First-principles data

Sr$_5$Pt$_2$Sn (I4/mcm) by hybrid DFT (HSE06) → volume 33.1 Å³/atom
Ti2VSSe5 (P3m1) by r2SCAN+D3(BJ) → volume 20.8 Å³/atom
PtPd3Ni4 (I4/mmm), +3% biaxial strain in the (001) plane by EAM (force field) → volume 13.1 Å³/atom
Ga$_2$SeS (P2/m) by r2SCAN+D3(BJ) → volume 23.1 Å³/atom
Y$_2$H$_2$BrI$_3$ (P$\bar{6}$m2), 15% unlike-species pairs, P3m1 ordering by HSE06+D3 → volume 25.9 Å³/atom
PdNi$_3$ (Imm2), FM state by DFT-PBEsol → volume 11.6 Å³/atom
GeAsSe (Pnna) by PET-MAD-S 1.6+D3(BJ) (machine-learned potential) → volume 25.7 Å³/atom; vs experiment: volume 24.94 Å³/atom (diffraction)
MnCu$_4$S$_5$ (I$\bar{4}$), (001) biaxial strain, ε = -2% by DFT-PBEsol → volume 16.7 Å³/atom
Pb$_4$SnSTe$_4$ (I4/mmm) by DFT (LDA) → volume 31.2 Å³/atom
H$_3$GaNF$_3$ (Aem2) by DFT (r2SCAN) → volume 8.9 Å³/atom; vs experiment: volume 9.14 Å³/atom (diffraction)
ZrRuFeSn (P4/nmm) by DFT-PBEsol → volume 15.5 Å³/atom
AlGaN$_2$ (P$\bar{3}$m1) by MACE-MPA-0 (machine-learned potential) → volume 9.0 Å³/atom
NiPd2Fe (P4/mmm), +2% biaxial strain in the (001) plane by MACE-MPA-0 (machine-learned potential) → volume 13.8 Å³/atom
Sr2AlTaO6 (P4/mmm), started as P4/mmm (form 2) by hybrid DFT (HSE06) → volume 12.0 Å³/atom
Hf$_5$Ti$_3$Ta$_6$ (Pm) by DFT-PBEsol → volume 18.7 Å³/atom
TiTaFeCo (F$\bar{4}$3m) by r2SCAN+rVV10 → volume 13.7 Å³/atom
InGaAl3P5 (R3m), +3.6% biaxial strain in the (0001) plane by SCAN → volume 22.5 Å³/atom
Si$_2$GeO$_6$ (C2) by SevenNet-l3i5 (machine-learned potential) → volume 13.6 Å³/atom
Ba$_3$TaS$_6$ (C2/m) by DFT (LDA) → volume 26.8 Å³/atom
LaIr$_2$AsSi (I4mm) by rMS-RPBEl → volume 17.8 Å³/atom
C$_6$H$_{10}$O$_6$ (C2), at a pressure of 6 GPa by HSE06+D3(BJ) → volume 7.3 Å³/atom
Mn$_2$AlAu (P4/mmm) by DFT (LDA) → volume 13.4 Å³/atom
Nb2SSeTe2 (P3m1), P3m1 order with 8% unlike pairs by r2SCAN+D3(BJ) → volume 23.8 Å³/atom
B$_2$PAs (R3m), (10$\bar{1}$0) biaxial strain, ε = +2.4% by MACE-MPA-0 (machine-learned potential) → volume 13.2 Å³/atom
Sn$_2$Ge$_{11}$Si (R3m) by DFT-PBEsol → volume 24.2 Å³/atom
WIr3Co2 (C2/m), -1.5% uniaxial strain along [001] by DFT-PBEsol → volume 13.1 Å³/atom
LuCo (Cmcm) by DFT-PBEsol → volume 17.8 Å³/atom
Ag$_2$HfSO$_6$ (Fm$\bar{3}$m), at a pressure of 7.5 GPa by PET-OMat-S (machine-learned potential) → volume 10.4 Å³/atom
V$_3$Al$_2$C$_2$N$_3$ (R3m) by DFT-PBEsol → volume 8.6 Å³/atom
Ag$_2$MnSiS$_4$ (I$\bar{4}$2m), ferromagnetic alignment by DFT (r2SCAN) → volume 21.4 Å³/atom
Y$_6$Cu$_4$AgAu (I4/mmm) by hybrid DFT (HSE06) → volume 22.1 Å³/atom
Ga5Al2As5Sb2 (R3m), +1.5% uniaxial strain along [0001] by DFT (r2SCAN) → volume 24.8 Å³/atom